Calculated properties

- Ho5Si3B [P63/mcm]: r2SCAN meta-GGA imaginary part of the interband dielectric function at 0.5 eV 40, imaginary part of the interband dielectric function at 0.75 eV 29, imaginary part of the interband dielectric function at 1 eV 24, imaginary part of the interband dielectric function at 1.25 eV 23, imaginary part of the interband dielectric function at 1.5 eV 18, imaginary part of the interband dielectric function at 2 eV 15
- orthorhombic AlZnRh2 [Pmma, orthorhombic]: r2SCAN meta-GGA E_form -0.86 eV/atom
- tetragonal Pd3Co [I4/mmm, tetragonal]: r2SCAN + SOC Co orbital magnetic moment (spin quantization axis along c) 0.125 Bohr magnetons, m_L(Co) with spins along the a direction 0.092 Bohr magnetons
- tetragonal InYCa2 [P4mm, tetragonal]: r2SCAN meta-GGA product of resistivity and electron mean free path along the least favourable axis 32.0 ×10⁻¹⁶ Ω m², current spin polarization -15 %
- antiperovskite Mn3PdN [Pm-3m]: r2SCAN meta-GGA mean Bader atomic volume of manganese 10.9 Å3, mean Bader atomic volume of palladium 20.6 Å3, mean Bader atomic volume of nitrogen 9.7 Å3
- hexagonal EuRb3Si2O7 [P63/mmc, hexagonal]: r2SCAN meta-GGA N_V (300 K) 7.3e+20 per cm³, separation of the two highest valence bands in the VBM spin channel 0.00 eV, separation of the valence-band edges of the two spin channels 0.20 eV
- tetragonal PtCoSc2C [P4/mmm, tetragonal]: r2SCAN meta-GGA product of resistivity and electron mean free path along the least favourable axis 21.9 ×10⁻¹⁶ Ω m², current spin polarization -30 %
- NaMnO2 [Pmmn]: r2SCAN+U shifted to the HSE06 gap n (E ∥ a, λ = 589 nm) 2.21, refractive index n_b at 589 nm 1.85, index of refraction along c at a wavelength of 589 nm 2.00
- C8H18N3S3V [P21]: r2SCAN+rVV10 mean Bader atomic volume of nitrogen 10.7 Å3, mean Bader atomic volume of hydrogen 6.3 Å3, mean Bader atomic volume of vanadium 9.0 Å3, mean Bader atomic volume of carbon 8.4 Å3, mean Bader atomic volume of sulfur 29.5 Å3
- hexagonal Na2SeS [P-6m2, hexagonal]: r2SCAN meta-GGA EFG V_zz (Se) 62.9 ×10²¹ V/m², Se-site field-gradient asymmetry parameter 0.00, EFG V_zz (S) 27.8 ×10²¹ V/m², S-site field-gradient asymmetry parameter 0.00, S quadrupolar coupling constant C_Q (absolute value) 46.7 MHz, frequency of the uppermost S NQR line 23.4 MHz
- rhombohedral Al3Pd3Mg [R-3m, rhombohedral]: r2SCAN meta-GGA EFG V_zz (Mg) 2.21 ×10²¹ V/m², Mg-site field-gradient asymmetry parameter 0.00, Mg quadrupolar coupling constant C_Q (absolute value) 10.6 MHz, frequency of the uppermost Mg NQR line 3.18 MHz, EFG V_zz (Pd) 3.23 ×10²¹ V/m², Pd-site field-gradient asymmetry parameter 0.14
- orthorhombic Ca(ClO2)2 (calcium chlorite) [Ccce, orthorhombic]: r2SCAN+rVV10 Pugh ratio (K/G) 1.44, longitudinal speed of sound 4.98 km s⁻¹, transverse speed of sound 2.99 km s⁻¹, mean sound velocity v_m 3.31 km s⁻¹, Debye temp. 408 K, minimum lattice thermal conductivity 1.0 W/m·K
- monoclinic C10H8N2S2 [P21/c, monoclinic]: r2SCAN+rVV10 average volume per atom 10.4 Å3/atom; vs measured: volume 10.94 Å³/atom (153 K, diffraction)
- rhombohedral AlPtCaSr [R3m, rhombohedral]: r2SCAN+rVV10 (remark: metallic, and in good metals electrons carry most of the heat) electronic thermal conductivity at room temperature from the Wiedemann–Franz law (r2SCAN) 24 W/m·K, Pugh ratio (K/G) 4.21, longitudinal speed of sound 2.91 km s⁻¹, transverse speed of sound 1.23 km s⁻¹, mean sound velocity v_m 1.40 km s⁻¹, Debye temp. 132 K, minimum lattice thermal conductivity 0.30 W/m·K
- tetragonal Pt3RhY2Si4 [P-4m2, tetragonal]: r2SCAN meta-GGA average volume per atom 16.9 Å3/atom
- cubic GaRhCrTi [F-43m, cubic]: r2SCAN meta-GGA number of 3d electrons per titanium atom in filled states 2.8, Ti 3d-band center vs. E_F (occupied states) -2.71 eV, number of 3d electrons per chromium atom in filled states 5.0, Cr 3d-band center vs. E_F (occupied states) -2.71 eV, number of 4d electrons per rhodium atom in filled states 8.3, Rh 4d-band center vs. E_F (occupied states) -3.51 eV
- orthorhombic AgLiNa2Se2 [Ibam, orthorhombic]: r2SCAN shifted to the HSE06 gap n (E ∥ a, λ = 589 nm) 2.58, refractive index n_b at 589 nm 2.48, index of refraction along c at a wavelength of 589 nm 2.54
- tetragonal Rh6MnV [P4/mmm, tetragonal]: r2SCAN meta-GGA density of states at the Fermi level 0.89 per eV per atom
- trigonal Rb6OTe2 [P-3m1, trigonal]: r2SCAN+rVV10 number of 5p electrons per tellurium atom in filled states 5.3, centroid of the occupied Te 5p PDOS (E_VBM = 0) -0.78 eV
- orthorhombic In3Te3I [Pnma, orthorhombic]: r2SCAN+rVV10 m_h* along b 1.9 m₀, effective mass of holes in the a direction 2.2 m₀, hole effective mass along the c axis 4.5 m₀
- rhombohedral Y8Sb3AsTe4 [R-3m, rhombohedral]: r2SCAN+rVV10 unscreened plasma frequency 3.85 eV, root mean square (RMS) electron velocity on the Fermi surface 6.33 ×10⁵ m/s, ρ_0 × λ 22.1 ×10⁻¹⁶ Ω m², minimum plasma frequency 3.55 eV, maximum plasma energy ħω_p 3.99 eV, ρλ along the most favorable axis 20.6 ×10⁻¹⁶ Ω m²
- CsRbCd2Sb2 [P-3m1]: r2SCAN+rVV10 mean Bader atomic volume of cesium 41.6 Å3, mean Bader atomic volume of rubidium 30.2 Å3, mean Bader atomic volume of cadmium 30.2 Å3, mean Bader atomic volume of antimony 47.8 Å3
- orthorhombic Cu2Lu [Imma, orthorhombic]: r2SCAN meta-GGA Lu 5d partial density of states at the Fermi level per eV per Lu atom 0.84, Lu 4f partial density of states at the Fermi level per eV per Lu atom 0.002, Cu 3d partial density of states at the Fermi level per eV per Cu atom 0.072
- monoclinic BiTl3Te [P21/m, monoclinic]: r2SCAN+rVV10 average volume per atom 33.9 Å3/atom